compound & symmetry & system & theory & mean atomic volume [Å3/atom] & measured \\
\hline
LaZnIn & P6_3mc & - & r2SCAN & 26 & - \\
FrCaI3 & P6_3/mmc & - & r²SCAN+rVV10 & 46 & - \\
LuPb3 & I4/mmm & - & r2SCAN & 28 & - \\
CaCu2As2 & I4/mmm & - & r²SCAN+rVV10 & 18 & - \\
LiCo4Be2B & I4/mmm & - & r2SCAN & 9 & - \\
La2O(CN2)2 & C2/c & - & PBE & 14 & volume 13.86 Å³/atom (diffraction) \\
WRe3N4Cl8 & C2 & - & r²SCAN+U+rVV10 & 19 & - \\
Ba3WN4 & P-42_1c & non-spin-polarized & PBE & 20 & - \\
pyrolusite (MnO2) & - & - & r²SCAN+rVV10 & 9 & volume 9.21 Å³/atom (diffraction) \\
orthorhombic Cu2ZnGeS4 & - & - & PBE & 19 & - \\
VS & P6_3mc & - & PBE & 14 & VS (P63/mmc): volume 14.21 Å³/atom (diffraction) \\
PI3Cl6 & P1 & - & r²SCAN+D4 & 35 & - \\
Re5Os3Pd4 & R3m & - & r2SCAN & 15 & - \\
SrCa2AsN & Pnma & - & r2SCAN & 23 & - \\
BaYb2NiO5 & Immm & - & r²SCAN+U & 13 & volume 13.11 Å³/atom (diffraction) \\
Rb2SbCl6 & C2/m & - & r2SCAN & 30 & Rb2SbCl6 (Fm-3m): volume 28.96 Å³/atom (293 K, diffraction) \\
Tl4TaS4Br & I-4 & - & rev-vdW-DF2 & 32 & - \\
LaMn3Cr4O12 & P1 & - & r²SCAN+U & 10 & - \\
K3CrF6 & Fm-3m & - & r²SCAN+U & 17 & - \\
NaCo2F8 & P-1 & - & r²SCAN+U & 13 & - \\
Ba(OH)F·2H2O & P4/nmm & - & r²SCAN+rVV10 & 10 & - \\
CsRhPd4As3 & Cmcm & - & r2SCAN & 19 & - \\
KNaIn2Te4 & I422 & - & r2SCAN & 34 & - \\
La2SnS5 & Pbam & - & r²SCAN+rVV10 & 22 & - \\